Ge2ZrNbO6 (Amm2, orthorhombic) by MACE-MPA-0 (machine-learned potential) (remark: without LO-TO splitting) → maximum zone-center phonon frequency (no LO-TO splitting) 648 cm^-1
SnS2 (Ibam, orthorhombic) by r2SCAN+D3(BJ) (remark: without LO-TO splitting) → maximum zone-center phonon frequency (no LO-TO splitting) 402 cm^-1; vs measured: SnS2 (P-3m1): highest zone-centre phonon 339 cm⁻¹ (single crystal, room-temperature far-infrared reflectivity)
alpha-Si3N4 (P31c) by r2SCAN+D3(BJ)-ATM (remark: without LO-TO splitting) → maximum zone-center phonon frequency (no LO-TO splitting) 1044 cm^-1; vs measured: highest zone-centre phonon 1034 cm⁻¹ (powder, Raman spectroscopy at room temperature)
TaBiBa2O6 (Pmm2, orthorhombic), +3% isotropic strain within the (100) plane by PBE (remark: without LO-TO splitting) → maximum zone-center phonon frequency (no LO-TO splitting) 742 cm^-1
PdAs2 (I4/mmm, tetragonal), +2.4% isotropic strain within the (001) plane by vdW-DF-cx (remark: without LO-TO splitting) → maximum zone-center phonon frequency (no LO-TO splitting) 161 cm^-1
cuprite (Cu2O), (111) biaxial strain, ε∥ = +2.4%, ε⊥ = 0 by rigid-ion Morse (force field) (remark: without LO-TO splitting) → maximum zone-center phonon frequency (no LO-TO splitting) 615 cm^-1; vs measured: unstrained Cu2O (cuprite, Pn-3m): highest zone-centre phonon 605 cm⁻¹ (single crystal, infrared reflectance with Kramers-Kronig transformation)
ZnPbO2 (P4/nmm, tetragonal) by PBEsol (remark: without LO-TO splitting) → maximum zone-center phonon frequency (no LO-TO splitting) 546 cm^-1
GaSe, ultrathin sheet, in-plane strain: +1.2%, biaxial by PBEsol (remark: without LO-TO splitting) → maximum zone-center phonon frequency (no LO-TO splitting) 301 cm^-1
fluorite ThO2, +2% isotropic strain within the (001) plane by r2SCAN+D3(BJ)-ATM (remark: without LO-TO splitting) → maximum zone-center phonon frequency (no LO-TO splitting) 464 cm^-1; vs measured: ThO2 (Fm-3m): highest zone-centre phonon 466 cm⁻¹ (by Raman spectroscopy, on a single crystal)
Al2InSc2N5 (I4/mmm, tetragonal) by PBEsol (remark: without LO-TO splitting) → maximum zone-center phonon frequency (no LO-TO splitting) 783 cm^-1
B1-MoN (Fm-3m) by PBE (remark: without LO-TO splitting) → maximum zone-center phonon frequency (no LO-TO splitting) 129 cm^-1
InSe, ultrathin sheet by r2SCAN+D4+SOC (remark: without LO-TO splitting) → maximum zone-center phonon frequency (no LO-TO splitting) 229 cm^-1
In2SeS (Pmn2_1, orthorhombic) by PBE (remark: without LO-TO splitting) → maximum zone-center phonon frequency (no LO-TO splitting) 291 cm^-1
B4 MgO, +2% isotropic strain within the (10-10) plane by PBE (remark: without LO-TO splitting) → maximum zone-center phonon frequency (no LO-TO splitting) 515 cm^-1; vs measured: unstrained MgO (rocksalt, Fm-3m): highest zone-centre phonon 401 cm⁻¹ (powder, IR absorption)
B2 ZnY, -2% isotropic strain within the (111) plane by PBE (remark: without LO-TO splitting) → maximum zone-center phonon frequency (no LO-TO splitting) 169 cm^-1
Y2ScLaO6 (R3, rhombohedral) by PBE (remark: without LO-TO splitting) → maximum zone-center phonon frequency (no LO-TO splitting) 569 cm^-1